DFT results

crystal & space group & system & experiment & theory & remark & result \\
\hline
LaBeSbO & P4/nmm & - & - & GGA-PBE & - & harmonic mean of the directional hole effective masses 0.273 m_e \\
Sn$_{2}$InTaO$_{6}$ & P4/mmm & - & - & GGA-PBE & doubtful & harmonic mean of the directional hole effective masses 0.733 m_e \\
lead zirconate & P4mm & +2% (001) biaxial strain & - & PW91 & - & harmonic mean of the directional hole effective masses 0.634 m_e \\
Ba$_{2}$TiSnO$_{6}$ & P4/mmm & uniaxial strain ∥ [001]: -1.2% & - & LDA+U & doubtful & harmonic mean of the directional hole effective masses 1.138 m_e \\
MgCd2HgTe4 & Cm & -1.2% uniaxial strain along [001] & - & GGA-PBEsol & - & harmonic mean of the directional hole effective masses 0.163 m_e; E$_{strained}$ − E$_{unstrained}$ 0.621 meV atom⁻¹; uniaxial stress σ (positive in tension) -0.450 GPa \\
stishovite (SiO2) & P42/mnm & - & - & GGA-PBEsol & doubtful & harmonic mean of the directional hole effective masses 1.223 m_e \\
ordered Na$_{0.5}$Li$_{0.5}$O & P6$_{3}$/mmc & - & - & rSCAN & doubtful & harmonic mean of the directional hole effective masses 2.309 m_e \\
CuMnO$_{2}$ & P-1 & +1.2% (100) biaxial strain & unstrained CuMnO2 (triclinic, magnetically ordered, P-1): ordered moment = 3.05 μB (powder, for Mn, earlier neutron diffraction) & vdW-DF-cx & - & harmonic mean of the directional hole effective masses 2.006 m_e; maximum site-projected spin moment 3.487 μB; E$_{strained}$ − E$_{unstrained}$ 2.120 meV atom⁻¹; mean in-plane stress σ$_{∥}$ (positive = tensile) 2.518 GPa \\
Na$_{2}$TaNbO$_{6}$ & R3 & - & - & r²SCAN & doubtful & harmonic mean of the directional hole effective masses 4.862 m_e \\
BaCdC$_{2}$O$_{6}$ & R-3m & - & - & GGA-PBEsol & - & harmonic mean of the directional hole effective masses 1.912 m_e; Voigt–Reuss–Hill shear modulus 22.19 GPa; E$_{Hill}$ 60.48 GPa; second-order elastic constant C$_{11}$ 139.8 GPa; second-order elastic constant C$_{12}$ 61.93 GPa \\
ordered MnS$_{0.5}$Te$_{0.5}$ & Pm & uniaxial strain ∥ [100]: -0.75% & - & GGA-PBE & doubtful: the gap is so narrow that the bands may be inverted & harmonic mean of the directional hole effective masses 0.750 m_e \\
ordered WS$_{0.75}$Se$_{1.25}$ & Cm & - & - & DFT-LDA & - & harmonic mean of the directional hole effective masses 0.735 m_e \\